Calculated properties

Calculations on CoCu2In2 in P3m1 (at 16 GPa) with GGA-PBEsol (remark: without LO-TO splitting) yield a highest zone-center phonon frequency of 278 cm⁻¹.
With r²SCAN, we obtain for Zr3VO in Pm-3m a formation energy of -1.0 eV per atom.
With HISS, we obtain for niobium rhodium bismuth antimonide (Nb2Rh2BiSb) in P-4m2, No. 115 a net magnetic moment of 0.3 μB per atom.
Calculations on ScInSnAl in P-1 with OFR2 yield a density of states within about 0.4 eV of the Fermi level of 0.450 states/eV per atom.
With HSE12s, we obtain for cobalt aluminum silicide (Co2AlSi2) in P-3m1, No. 164 (-0.75% biaxial strain in the (10-10) plane) a lowest optical phonon at the zone centre (negative if imaginary) of 236.4 cm⁻¹.
With r²SCAN, we obtain for Ga4Al3N5P2 in Cm, No. 8 a mean distance from P to its 4 nearest neighbours of 2.301 Å.
With HSE06, we obtain for gallium aluminum nitride (Ga2AlN3) in C222_1, No. 20 a theoretical smallest direct gap of 3.842 eV. Measurements on Ga2AlN3 (alloy, P63mc) find a band gap of 4.09 eV (film, photoluminescence peak).
With rigid-ion Morse (force field), we obtain for strontium zinc oxide (Sr2ZnO3) in Pnma, No. 62 (+1% biaxial strain in the (100) plane) an energy relative to the unstrained cell of 1.182 meV/atom and a mean in-plane stress, positive in tension of 1.269 GPa.
Calculations on magnesium cadmium selenide (MgCd2Se3) in P3m1, No. 156 with GGA-PBEsol (remark: doubtful) yield a mean electronic relative permittivity of 6.644 and a long-wavelength refractive index (mean over directions) of 2.578.
Calculations on TaRhCu2 intermetallic in I4/mmm, No. 139 with GGA-PBEsol yield a resistivity times mean free path, ρλ (mean over directions) of 10.20 10⁻¹⁶ Ω m², a resistivity times mean free path, ρλ (in the basal plane) of 7.594 10⁻¹⁶ Ω m², a resistivity times mean free path, ρλ (along c) of 32.41 10⁻¹⁶ Ω m², a Poisson's ratio (Hill average) of 0.357, a longitudinal speed of sound in a polycrystal of 4.992 km/s and a transverse speed of sound in a polycrystal of 2.353 km/s.
Calculations on Sc2InN3 in P-3m1 with r²SCAN yield a formation energy of -1.4 eV per atom.
Calculations on PdSO4 in C2/c with MGGAC yield a theoretical smallest direct gap of 1.910 eV.
Calculations on ordered InP0.5As0.5 in P3m1, No. 156 with HSE06 yield a theoretical band gap of 0.8 eV.
Calculations on osmium arsenide (Os3As2) in P-3m1, No. 164 with GGA-PBEsol yield an elastic constant C33 of 282.0 GPa, an elastic constant C44 of 91.04 GPa, a Poisson's ratio (Hill average) of 0.362, a longitudinal speed of sound in a polycrystal of 4.693 km/s, a transverse speed of sound in a polycrystal of 2.185 km/s and an elastic Debye temperature of 295.2 K.
Calculations on yttrium indium fluoride (YInF4) in C2/c, No. 15 with HSE06 yield a theoretical band gap of 3.5 eV.
With GGA-PBEsol, we obtain for Cu2MnSnSSe3 in Cm, No. 8 a lowest optical phonon at the zone centre (negative if imaginary) of 57.39 cm⁻¹.
Calculations on BiFeB2O6 in R-3, No. 148 with HISS (remark: not the ground state) yield a net magnetic moment of 0.5 μB per atom.
Calculations on ordered AlP0.2Sb0.8 in I-4, No. 82 (+2.4% biaxial strain in the (001) plane, other dimensions held) with GGA-PBEsol yield an energy relative to the unstrained cell of 12.13 meV/atom and a mean in-plane stress, positive in tension of 2.867 GPa.
Calculations on B4Sb3As in P-43m, No. 215 with r²SCAN yield a volume of 17 Å³ per atom.
Calculations on zinc-blende GaN (+3% uniaxial strain along [111]) with r²SCAN yield a theoretical smallest direct gap of 1.878 eV. Measurements on unstrained GaN (cubic, F-43m) find a band gap of 3.3 eV.
Calculations on NiSiGe in F-43m, No. 216 (on the lattice of NiAlGe) with optPBE-vdW yield a theoretical band gap of 0.0 eV.
With HSE06, we obtain for MgTiN2 in R-3m (+3% biaxial strain in the (0001) plane, other dimensions held) a mean distance to the nearest neighbour of 2.140 Å, a shortest distance from Ti to its first shell of neighbours of 2.105 Å and a longest distance from Ti to its first shell of neighbours of 2.105 Å.
Calculations on InAl4BSb6 in P3m1, No. 156 with SevenNet-0 (machine-learned potential) yield a formation energy of 0.0 eV per atom.
Calculations on TaVSn intermetallic in Imma, No. 74 with OFR2 yield a density of states within about 0.4 eV of the Fermi level of 0.781 states/eV per atom.